Q: What does DFT-HSE06 give for V7Ni (space group I4/mmm)?
A: The atomic volume is 12.6 Å³ per atom.

Q: What does DFT-r2SCAN give for rock-salt VN (space group Fm-3m) (at a pressure of 4 GPa)?
A: The atomic volume is 8.6 Å³ per atom.
Experimentally, VN (Fm-3m) at ambient pressure has a volume of 8.77 Å³/atom (diffraction).